Computed values

With HSE06@PBE, we obtain for Hf3ZrO8 (P-42m) (-1% strain applied along the [001] axis) a calculated lowest direct bandgap of 6.458 eV.

With PBE, we obtain for HfZrN2 (P4/mmm) (constrained to the HfTiN2 lattice) a density of electronic states g(E) within roughly 0.2 eV on either side of the Fermi level of 0.284 states/eV per atom, an average band velocity magnitude at EF of 10.72 10⁵ m/s, a shear modulus (VRH average) of 198.0 GPa, a Young's modulus (Voigt–Reuss–Hill average) of 508.4 GPa, a C11 of 640.1 GPa and a C12 of 361.5 GPa.

Calculations on YNiC2 (Amm2) (biaxial ε∥ = -1%, (001) plane) with LAK yield a density of electronic states g(E) within roughly 0.2 eV on either side of the Fermi level of 0.287 states/eV per atom, an average band velocity magnitude at EF of 3.853 10⁵ m/s, an elastic strain energy of 2.400 meV atom⁻¹ and an average in-plane stress (tensile positive) of -2.900 GPa.

With r2SCAN, we obtain for Mg3SiGe2N6 (P31c) (remark: doubtful: it includes the strain energy of another functional's geometry) a relative energy vs. the P31m ordering with 67% heteroatomic pairs of 3.036 meV atom⁻¹.

Calculations on LaScSb2O6 (R3m) with SevenNet-0+D3(BJ) (machine-learned potential) yield a formation enthalpy of -2.42 eV per atom.

With PET-OMat-S (machine-learned potential), we obtain for TiTaNbMo3 (Cmm2) a volume per atom of 16.6 A^3/atom.

In experiments on Cu (Fm-3m), the longitudinal speed of sound is 4660 m/s, or 4.66 km/s (ultrasonic), the transverse speed of sound is 2300 m/s (298 K) and the Debye temperature is 344 K (fcc). With PBEsol, we obtain for fcc Cu (remark: doubtful) a speed of sound (longitudinal, polycrystalline) of 5.240 km s⁻¹, a vt (polycrystal) of 2.573 km s⁻¹ and a Debye temperature from elastic constants of 384.2 K.

With r2SCAN+D3(BJ), we obtain for Hf2TiS3Se3 (Cm) (biaxially strained by +1.5% in the (001) plane, cell otherwise fixed) an average distance from each atom to its closest neighbor of 2.534 Å, a min. Hf–1NN distance of 2.535 Å and a longest Hf–neighbour distance in the first coordination sphere of 2.668 Å.

Calculations on NbW2MoSe8 (Pmm2) (biaxial ε∥ = -0.75%, (010) plane) with PBE+D3(BJ) yield an elastic strain energy of 1.678 meV atom⁻¹ and an average in-plane stress (tensile positive) of -1.707 GPa.

With PBE, we obtain for NbMo2Si6 (C2/m) a ρ_calc of 5.982 g/cc, an average distance from each atom to its closest neighbor of 2.636 Å, a lattice parameter a of 8.630 Å, a lattice parameter b of 3.225 Å, a lattice parameter c of 9.758 Å and a conventional unit cell angle β of 112.1 deg.

In experiments on TiCu (P4/nmm) at ambient pressure, the volume is 14.22 Å³/atom (diffraction). With PET-OMAD-S (machine-learned potential), we obtain for γ-TiCu (P4/nmm) (at 6 GPa) a volume per atom of 13.3 A^3/atom.

With PW91, we obtain for Zn4Te3Se (Pm-3m) a calculated energy band gap of 0.00 eV.